* InGa2Al3N6 (space group P3m1), Cd substituting for Ga (site 2 of 2), 1 in 6: SevenNet-l3i5 (machine-learned potential) substitutional energy 3.17 eV
* ZrO₂ (space group Pnma, No. 62), neutral interstitial helium (Heᵢ), 24-site supercell: DFT (PBEsol) maximum change in position of a host atom 0.007 Å
* ordered ZnSe₀.₅Te₀.₅ (space group P3m1, No. 156), (112̄0) surface plane, 6.2 Å slab: PW91 calculated band gap E_g 2.22 eV [lab value: bulk ZnSe0.5Te0.5 (alloy, F-43m): band gap 2.3 eV]
* MnS (space group R3̄m, No. 166), neutral interstitial sulfur (Sᵢ), Mn-rich limit, 28-atom supercell: DFT (r2SCAN) (remark: doubtful: it includes the strain energy of another functional's geometry) defect formation enthalpy ΔH_f 5.66 eV
* Mg₂NiZnSn₂ (space group R3m, No. 160), (112̄0) surface plane, 4.4 Å slab: DFT-LDA (remark: doubtful: it includes the strain energy of another functional's geometry) surface energy 1.10 J m-2
* Rh2O3(II)-type In₂O₃, (100) surface plane, 8.0 Å slab: PET-OMat-S (machine-learned potential) surface energy 0.98 J m-2
* W2AlSi3 (space group P4mm), Ge substituting for Si (next to 4 Al, 1 Si and 5 W), 1 in 12: DFT (PBE) a-axis length 3.240 Å, length of lattice vector c 8.124 Å, avg. dopant–NN distance (10 neighbors) 2.707 Å, relative change in mean atomic volume 0.698 %
* Co₃NiSi₈ (space group Cmmm, No. 65), neutral interstitial silicon (Siᵢ), 24-site supercell: DFT (PBEsol) maximum change in position of a host atom 1.923 Å
* Na₂Te (space group Pnma, No. 62), (010) surface plane, 9.6 Å slab: WC calculated smallest direct gap 1.675 eV
* ordered Mg₀.₅Zn₀.₅O (space group R3̄m, No. 166), (101̄0) surface plane, 3.5 Å slab: DFT (r2SCAN) EA 3.63 eV
* BiSbI6 (space group P312): MACE-MPA-0+D3(BJ) (machine-learned potential) (remark: without LO-TO splitting) maximum zone-center phonon frequency (no LO-TO splitting) 161 1/cm
* ordered InAs₀.₂₅P₀.₇₅ (space group Cm, No. 8): DFT (PBE) calculated density 4.816 g/cm³, avg. NN distance r_NN 2.586 Å, a-axis length 15.73 Å, unit cell dimension b 4.237 Å, length of lattice vector c 7.336 Å, conventional unit-cell parameter β 117.8 deg
* TiPtSe₂Te₂, two-dimensional structure: DFT (r2SCAN) (remark: doubtful) ionization potential 4.97 eV
* CdZn4Se5 (space group I-4m2), (100) surface, 6.2 Å film: DFT (PBEsol) ionization potential 5.70 eV
* InN (space group F-43m), (110) surface, 5.4 Å film: TPSS ionization potential 5.05 eV
* Ba₃CaRu₂O₉ (space group P3̄m1, No. 164), neutral barium vacancy (VBa) (site 1 of 2), 30-site supercell: DFT (PBEsol) average outward breathing displacement of the defect's nearest neighbours 0.035 Å, maximum change in position of a host atom 0.151 Å
* ordered NiGe₀.₅Si₀.₅ (space group Pmc2₁, No. 26), (010) surface plane, 11.3 Å slab: DFT (r2SCAN) calculated band gap E_g 0.00 eV
* B1 LiCl: DFT (PBEsol) highest phonon frequency at q = 0 for the cell used in the calculation 257.4 1/cm
* TiVO₄ (space group Pmn2₁, No. 31), (010) surface plane, 11.1 Å slab: DFT (PBE) net spin moment 0.16 μB/atom
* ZnSiN₂ (space group P3m1, No. 156), sulfur-on-nitrogen substitution (SN) (next to 1 Si), 1 of 18 replaced: PBEsol+D3(BJ) calculated largest eigenvalue gap in the neighborhood of the Fermi level 0.533 eV, calculated energy gap between occupied and unoccupied states 0.000 eV
* epsilon-GaSe, two-dimensional structure, 3 monolayers: PET-MAD-S 1.6+D3(BJ) (machine-learned potential) energy of cleavage 0.31 J m-2
* ordered In₀.₁₂₅Ga₀.₂₅Al₀.₆₂₅N (space group P4̄2m, No. 111), cadmium-on-aluminum substitution (CdAl) (site 2 of 2), 1 of 10 replaced: DFT (PBE) substitutional energy 5.77 eV
* BiSbSeTe₂ (space group P2/m, No. 10), two-dimensional structure, 1 monolayer: hybrid DFT (HSE06) calculated band gap E_g 1.13 eV
* rock-salt HfN (space group Fm-3m): DFT (PBEsol) average volume per atom 11.4 Å3/atom [lab value: volume 11.53 Å³/atom (diffraction)]